formula	space group	case	functional	theoretical band gap [eV]	expt.
NaCuF2	R-3m	-	evGW0@r2SCAN	4.53	-
YScIn2N4	P2/m	+2.4% (001) biaxial strain	DFT-LDA	1.59	-
YSc2InN4	I-4m2	-0.8% (001) biaxial strain	optB88-vdW	0.77	-
Sb6GaP3As4	R3m	on the lattice of In6GaP3As4	DFT (PBEsol)	0.00	-
TaIrGe	F-43m	-2% (110) biaxial strain	DFT (r2SCAN)	1.03	unstrained TaIrGe (cubic half-Heusler (LiAlSi-type), F-43m): band gap = 1.64 eV (ceramic, 300 K, UV-vis diffuse reflectance)
Ru2IrSi3	P4/mmm	-	r2SCAN-L	0.00	-
Bi3SbSe2Te4	R3m	-	GW (G₀W₀@HSE06)	0.91	-
Fe3GaAl2	P4/mmm	-	PBEsol+DMFT	0.00	-